PdIn in Pm-3m; PBE+D3; lattice constant a 3.259 Å; vs measured: a = 3.243 Å
Pr3Ga3Ge2O10S3 in P-62c; revTPSS; lattice constant a 10.123 Å; lattice constant c 7.419 Å
GdCd4O10B3 in Cm, #8; GGA-PBEsol; lattice constant a 7.900 Å; lattice constant b 15.646 Å; lattice constant c 3.518 Å; cell angle β 100.02 degrees
BaV2O8Se in Pnma, #62; SCAN; lattice constant a 14.010 Å; lattice constant b 5.357 Å; lattice constant c 8.979 Å; vs measured: a = 13.929, b = 5.379, c = 8.985 Å (296 K, diffraction, on the paper's own axes)
clathrate-I Au3Ba4Ge20; revTPSS; lattice constant a 10.789 Å; vs measured: a = 10.797 Å (clathrate type I, 298 K)
body-centered cubic molybdenum; AM05; lattice constant a 3.126 Å; vs measured: a = 3.147 Å (bcc, high-purity compact metal)
alpha-dibismuth trimolybdenum dodecaoxide; PBE+U; lattice constant a 7.810 Å; lattice constant b 11.703 Å; lattice constant c 12.022 Å; cell angle β 113.13 degrees
magnesium ferrite (MgFe2O4) in Imma, #74; RPBE; lattice constant a 5.990 Å; lattice constant b 6.050 Å; lattice constant c 8.447 Å
rhodium sesquisulfide (Rh2S3) in Pbcn, #60; PBE+D3; lattice constant a 8.445 Å; lattice constant b 5.980 Å; lattice constant c 6.118 Å; vs measured: a = 8.462, b = 5.985, c = 6.138 Å (diffraction, on the paper's own axes)
In2Zn3S6 in P3m1, #156; HSE; lattice constant a 3.897 Å; lattice constant c 18.200 Å; vs measured: a = 3.87, c = 18.9 Å (X-ray diffraction)
tetratitanium heptoxide (Ti4O7) in P-1, #2; r2SCAN+rVV10; lattice constant a 5.576 Å; lattice constant b 6.902 Å; lattice constant c 7.093 Å; cell angle α 64.21 degrees; cell angle β 71.20 degrees; cell angle γ 74.99 degrees; vs measured: a = 5.593 Å (X-ray diffraction, on the paper's own axes)
gadolinium orthoferrite perovskite; r²SCAN; lattice constant a 5.615 Å; lattice constant b 7.656 Å; lattice constant c 5.334 Å; vs measured: a = 5.609, b = 7.669, c = 5.349 Å (diffraction, on the paper's own axes)
spinel tricobalt tetraoxide; r2SCAN0; lattice constant a 8.033 Å; vs measured: a = 8.11 Å (spinel)
MnP-type rhodium germanide; optB88-vdW; lattice constant a 5.693 Å; lattice constant b 3.404 Å; lattice constant c 6.432 Å; vs measured: a = 5.7, b = 3.25, c = 6.48 Å (diffraction, on the paper's own axes)
Sn2Ta2O7 in Fd-3m; vdW-DF-cx; lattice constant a 10.624 Å; vs measured: a = 10.57 Å (sukulaite)
CaC2-type lutetium dicarbide in I4/mmm, #139; r2SCAN+D4; lattice constant a 3.545 Å; lattice constant c 6.011 Å; vs measured: a = 3.563, c = 5.964 Å (CaC2 type, 297 K, neutron diffraction)
L10 iron platinum in P4/mmm, #123; r²SCAN; lattice constant a 2.733 Å; lattice constant c 3.725 Å; vs measured: a = 2.72, c = 3.72 Å (tetragonal, primitive tetragonal cell, X-ray powder diffraction)
titanium aluminum carbide 312 MAX phase; BLYP; lattice constant a 3.118 Å; lattice constant c 18.791 Å; vs measured: a = 3.079, c = 18.589 Å (polycrystal, Rietveld refinement)
orthorhombic Zn2BaAs2; revPBE; lattice constant a 10.234 Å; lattice constant b 4.319 Å; lattice constant c 11.051 Å; vs measured: a = 10.01, b = 4.246, c = 10.91 Å (diffraction, on the paper's own axes)
cubic BAs in F-43m; r2SCAN+rVV10; lattice constant a 4.775 Å; vs measured: a = 4.777 Å (cubic, 298 K)
thallous sulfide (Tl2S) in R3, #146; r2SCANh; lattice constant a 12.301 Å; lattice constant c 18.998 Å; vs measured: a = 12.12, c = 18.175 Å (X-ray diffraction)
Fe2SiO4 in Pnma; PBE0; lattice constant a 10.492 Å; lattice constant b 6.080 Å; lattice constant c 4.821 Å; vs measured: a = 10.488, b = 6.098, c = 4.822 Å (neutron powder diffraction, on the paper's own axes)
Pt3Tm in Pm-3m, #221; r2SCAN+D4; lattice constant a 4.044 Å; vs measured: a = 4.042 Å (ordered Cu3Au type)
BaNaP3O9 in P2_12_12_1, #19; r2SCAN0; lattice constant a 5.764 Å; lattice constant b 11.042 Å; lattice constant c 12.270 Å; vs measured: a = 5.785, b = 11.055, c = 12.278 Å (diffraction, on the paper's own axes)